DFT-PBE gives trigonal Cu2ZnSnO4 (P-3m1) (remark: doubtful: it includes the strain energy of another functional's geometry) a ΔE_f of -0.77 eV atom⁻¹.
DFT-PBE gives orthorhombic AsTaO4 (Cmmm) (remark: doubtful: it includes the strain energy of another functional's geometry) a ΔE_f of -1.91 eV atom⁻¹.
PBE+D3 gives trigonal Na2LiGa3S3Se3 (P31c) (remark: doubtful: it includes the strain energy of another functional's geometry) a ΔE_f of -0.87 eV atom⁻¹.
DFT (LDA) predicts that monoclinic Ge6SeTe5 (Cm) has a ΔE_f of -0.09 eV atom⁻¹.
MACE-MPA-0 (machine-learned potential) predicts that rhombohedral PdNiSi4 (R-3m) (remark: doubtful: it relaxed to a cell whose proportions differ from the given one's by over 8%) has a ΔE_f of -0.25 eV atom⁻¹.
When BiTeCl (P63mc) is measured, the formation enthalpy is -165.2 kJ/mol (298 K, from decomposition vapour pressure data). DFT (LDA) gives hexagonal BiTeCl (P6_3mc) a ΔE_f of -0.65 eV atom⁻¹.
DFT-PBE predicts that tetragonal AlYSc2O6 (P4/mmm) has a ΔE_f of -2.39 eV atom⁻¹.
SevenNet-0 (machine-learned potential) gives In5P4As (I-4m2) a ΔE_f of -0.22 eV atom⁻¹.